compound  symmetry  system  theory  remark  result  experimental value
cubic Pd3Au  Pm-3m  with the lattice vectors of Ag3Au  DFT (PBE)  -  mean nearest-neighbour distance 2.930 Å; ⟨dNN⟩ (Pd site, 12-fold coordination) 2.930 Å  -
monoclinic TaPtSe4  P2/m  under 1 GPa pressure  PBE+D3(BJ)  -  V/N 21 Å^3/atom  -
trigonal In4AlBN6  P3m1  under 4 GPa pressure  HSE06@PBE  -  calculated direct band gap 1.146 eV  -
B2 RuAl  Pm-3m  -4.5% uniaxial strain along [001]  DFT (PBEsol)  -  near-Fermi-level density of states (DOS, window half-width ≈ 0.2 eV) 0.727 states/eV per atom; average Fermi velocity 5.902 10⁵ m/s; ΔE vs. the undeformed cell 22.56 meV atom⁻¹; uniaxial stress σ (positive in tension) -12.50 GPa  -
2H-zinc sulfide  -  wurtzite input cell  DFT (PBEsol)  doubtful: the k-mesh, or the interpolation on it, may be too coarse  formation energy per atom -0.8 eV atom⁻¹  ZnS (β, F-43m): formation enthalpy -203 kJ/mol, or -1.05 eV/atom
nordenskiöldine (CaB2SnO6)  -  -  SevenNet-0 (machine-learned potential)  -  V/N 11 Å^3/atom  volume 10.96 Å³/atom (diffraction)
orthorhombic AgCo3  Pmmm  -  DFT (r2SCAN)  -  net magnetic moment μ 1.4 μB/atom  -
hexagonal GST  P-3m1  +1% strain applied along the [11-20] axis  rev-vdW-DF2  doubtful: the gap is so narrow that the bands may be inverted  conduction-band effective mass 0.09 m_e  -
orthorhombic Eu2BN2F  Pnma  -  PBE+U  -  net magnetic moment μ 2.3 μB/atom  -
tetragonal MgMnSb2  P4/nmm  -  DFT (PBEsol)  -  V/N 22 Å^3/atom  -
InGaS2  -  nanosheet, biaxial strain ε∥ = -3%  DFT (PBEsol)  doubtful  valence band maximum below the vacuum level 6.5 eV  -
hexagonal SbMnO3  P63/mmc  -  SevenNet-l3i5 (machine-learned potential)  -  Voigt–Reuss–Hill shear modulus 43.04 GPa; Hill Young's modulus EH 116.8 GPa; second-order elastic constant C11 177.7 GPa; second-order elastic constant C12 122.7 GPa; second-order elastic constant C13 108.2 GPa; second-order elastic constant C33 189.0 GPa  -